Simulation summary

| formula | space group | case | method | remark | result | measured |
|---|---|---|---|---|---|---|
| AlGaS3 | Cm, #8 | - | MACE-MPA-0 (machine-learned potential) | without LO-TO splitting | maximum zone-center phonon frequency (no LO-TO splitting) 439 cm⁻¹ | - |
| BGaNP | P3m1, #156 | at 2 GPa | rev-vdW-DF2 | - | cell volume per atom 12.8 Å^3/atom | - |
| rhombohedral Sb2Se3 | - | - | r2SCAN+rVV10 | - | cell volume per atom 27.2 Å^3/atom | Sb2Se3 (Pnma): volume = 27.09 Å³/atom (diffraction) |
| Zn2SSe | P-4m2 | +1.6% biaxial strain in the (110) plane | DFT-PBE | without LO-TO splitting | maximum zone-center phonon frequency (no LO-TO splitting) 268 cm⁻¹ | - |
| Fe2Ni9Pt | P4/mmm, #123 | +3% (001) biaxial strain | DFT-r2SCAN | - | density of states within about 0.4 eV of the Fermi energy 0.829 states/eV per atom; spin polarization around the Fermi energy -62.88 %; maximum local spin moment 3.130 Bohr magnetons | - |
| S5Se3Zr4 | - | nanosheet, ε_biax = +3.2% in plane | SevenNet-0 (machine-learned potential) | - | E_strain 17.42 meV atom⁻¹; mean in-plane stress (σ_xx + σ_yy)/2 (negative in compression) 2.046 N/m | - |
| HfO2PbS | P4/mmm, #123 | - | MACE-MPA-0 (machine-learned potential) | - | E_f -2.12 eV per atom | - |
| Al2CS | R3m, #160 | - | WC | - | electron effective mass 0.33 m_e | - |
| rock-salt ZrC | Fm-3m | - | DFT-PBE | - | elastic constant C44 152.5 GPa; ν (Hill average) 0.209; isotropic aggregate V_P 8.222 km/s; S-wave velocity of the polycrystalline material 4.985 km/s; Debye temperature from elastic constants 694.5 K | C44 = 159.3 GPa (single crystal, 298 K, carbon-deficient, ZrC0.89 to ZrC0.94), Poisson's ratio = 0.196 (cubic, polycrystal, 293 K), longitudinal speed of sound = 8.24 km/s (298 K), Debye temperature = 700 K (from elastic constants, per gram-atom basis, average or preferred value) |
| GaS | R-3m, #166 | -2.4% (0001) biaxial strain | r2SCAN+rVV10 | - | E_strain 12.04 meV atom⁻¹; average in-plane stress (σ_xx + σ_yy)/2 (tensile > 0) -3.884 GPa | - |
| AlCo2LiO4 | C2/m, #12 | - | MACE-MPA-0 (machine-learned potential) | - | B_0 154 GPa | - |
| CoPd3Si4 | Pm, #6 | (001) biaxial strain, ε_∥ = +2.4%, ε_⊥ = 0 | PET-MAD-S 1.6 (machine-learned potential) | - | E_strain 16.69 meV atom⁻¹; average in-plane stress (σ_xx + σ_yy)/2 (tensile > 0) 7.570 GPa | - |